DFT results

| Crystal | Symmetry | Case | experimental value | Functional | Calculated bandgap energy [eV] |
|---|---|---|---|---|---|
| monoclinic HfO2 | P21/c | (010) surface, 5.2 Å film | bulk HfO2 (P21/c): band gap = 5.9 eV | r²SCAN | 2.41 |
| (010) ordered K<sub>0.8</sub>Na<sub>0.2</sub>Cl surface | Immm | film 9.2 angstroms in thickness | - | PBEsol | 4.94 |
| (110) rock-salt SrTe surface | Fm-3m | film 4.8 angstroms in thickness | bulk SrTe (Fm-3m): smallest direct gap = 3.6 eV (optical spectroscopy) | PBE | 2.26 |
| WSSe | P-3m1 | isolated sheet, 2 monolayers | WSSe (P3m1): optical gap = 1.84 eV (film, 1 layer, photoluminescence band centre) | HSE06@PBE | 1.71 |
| (11-20) ordered Mg<sub>0.5</sub>Hg<sub>0.5</sub>Se<sub>0.5</sub>Te<sub>0.5</sub> surface | R3m | film 6.7 angstroms in thickness | - | r²SCAN | 1.76 |
| Zr<sub>3</sub>S<sub>4</sub>Se<sub>2</sub> | C2/m | - | - | r2SCAN+D3(BJ) | 0.95 |
| scandium indium nitride Sc<sub>5</sub>InN<sub>6</sub> | P2/m | - | - | revTPSS | 0.54 |
| Sb2Se3 | Pnma | sheet, 3 layers | bulk Sb2Se3 (orthorhombic, Pnma): band gap = 1.2 eV (0 K, approximate) | PBEsol+D3(BJ) | 0.76 |
| RuWO5 | Amm2 | (010) surface, 9.8 Å film | - | LDA | 0.00 |
| wurtzite ZnS | P63mc | (11-20) surface, 3.8 Å film | bulk ZnS (2H, P63mc): band gap = 3.91 eV (2 K, gap at Gamma) | PBEsol | 3.15 |
| (110) zinc-blende SnC surface | F-43m | hydrogen-terminated film, 10.7 Å thick | - | PBEsol | 1.66 |
| Hf<sub>3</sub>S<sub>3</sub>Te<sub>2</sub>Se | P31m | isolated sheet, 1-layer slab | - | r²SCAN | 0.39 |